Simulation summary

With AM05, we obtain for orthorhombic Sc$_2$PCl in Fmmm, orthorhombic (remark: doubtful: it includes the strain energy of another functional's geometry) a formation enthalpy of -1.14 eV atom⁻¹. Calculations on tetragonal ordered Zr$_{0.5}$Ti$_{0.5}$O$_2$ in P$\bar{4}$m2, tetragonal (at 12 GPa) with GGA-PBEsol yield a V/N of 9.8 Å³ per atom. Calculations on anatase titanium dioxide in I4$_1$/amd, tetragonal (-1% biaxial strain in the (001) plane) with GGA-PBEsol yield a strain energy per atom of 2.112 meV/atom and a mean in-plane normal stress in the tension-positive convention of -2.772 GPa. Calculations on SnSi7Ge8 in Cm (+2.4% biaxial strain in the (100) plane) with GFN1-xTB (tight binding) (remark: doubtful) yield an average electron effective mass of 0.36 mₑ. With GFN1-xTB (tight binding), we obtain for orthorhombic ordered InP$_{0.8}$As$_{0.2}$ in Imm2, orthorhombic (+1.5% uniaxial strain along [010]) a strain energy per atom of 1.232 meV/atom and a uniaxial stress (tension positive) of 0.982 GPa. Calculations on monoclinic MgCd$_2$HgTe$_4$ in Cm, monoclinic (-1.2% uniaxial strain along [001]) with WC yield a harmonic average of the effective mass of holes over crystal directions of 0.163 mₑ, a strain energy per atom of 0.519 meV/atom and a uniaxial stress (tension positive) of -0.397 GPa. Calculations on tetragonal CoAgCuAl in I$\bar{4}$m2, tetragonal (-2% biaxial strain in the (001) plane) with EAM (force field) yield a V/N of 14.3 Å³ per atom. Calculations on indium phosphide (+2.4% biaxial strain in the (001) plane) with GGA-PBE yield a harmonic average of the effective mass of holes over crystal directions of 0.089 mₑ. In experiments on unstrained InP (zincblende, F-43m), the hole mass is 0.6 m_e. Calculations on monoclinic sodium carbonate with r²SCAN yield a V/N of 11.2 Å³ per atom. Experiment gives it a volume of 11.39 Å³/atom (110 K, diffraction). Calculations on orthorhombic V$_3$Mn in Cmmm, orthorhombic (+2.4% uniaxial strain along [001], other dimensions held) with GGA-PBE yield a N(E) within ~0.2 eV of E$_F$ of 1.030 states/eV per atom, a strain energy per atom of 6.784 meV/atom and a uniaxial stress (tension positive) of 6.982 GPa. With MACE-MPA-0 (machine-learned potential), we obtain for Ba2ZrHfO6 in P4/mmm (started as P4mm) an energy per atom referenced to the P4/mmm structure of -0.26 meV/atom. Calculations on GeSiO4 in I41md with MACE-MPA-0 (machine-learned potential) yield a V/N of 8.9 Å³ per atom. With PET-MAD-S 1.6 (machine-learned potential), we obtain for monoclinic ordered Cd$_{0.25}$Zn$_{0.75}$F$_2$ in C2/m, monoclinic a V/N of 12.3 Å³ per atom. Calculations on monoclinic ordered Sn$_{0.125}$Ge$_{0.75}$Si$_{0.125}$ in Cm, monoclinic (-3% biaxial strain in the (001) plane) with LAK yield a N(E) within ~0.2 eV of E$_F$ of 0.010 states/eV per atom. With PET-OMAD-S (machine-learned potential), we obtain for orthorhombic PtCuSn$_2$ in Pnnm, orthorhombic (+1.5% biaxial strain in the (001) plane) a V/N of 19.4 Å³ per atom. Calculations on PbFCl-type zirconium oxysulfide with LDA yield a V/N of 13.2 Å³ per atom. As measured, ZrOS (P213) has a volume of 15.40 Å³/atom (diffraction). With GFN1-xTB (tight binding), we obtain for NbWTi2Se8 in P3m1 (at 6 GPa) a V/N of 16.9 Å³ per atom. With r2SCAN+D3(BJ), we obtain for Bi3SbSeTe5 in Cm (remark: doubtful: it includes the strain energy of another functional's geometry) a formation enthalpy of -0.24 eV atom⁻¹. With rigid-ion Morse (force field), we obtain for fluorite-type silica an energy per atom referenced to the P6222 structure of 1195 meV/atom. With MACE-MPA-0 (machine-learned potential), we obtain for tetragonal Rb$_3$K$_3$Ag$_2$O$_2$ in P4mm, tetragonal a formation enthalpy of -0.60 eV atom⁻¹. With GGA-PBE, we obtain for FeCoPdAu in Pmmm a computed energy band gap of 0.00 eV. With LDA, we obtain for rhombohedral ordered Mg$_{0.5}$Zn$_{0.5}$Se in R3m, rhombohedral a formation enthalpy of -0.93 eV atom⁻¹. Calculations on VMoCo2Si2 in Pmn21 with GGA-PBEsol yield a maximum first-shell V–neighbour separation r$_{max}$ of 3.188 Å. With r2SCAN+D3(BJ), we obtain for BiInSe2Te in R3m a computed energy band gap of 0.54 eV.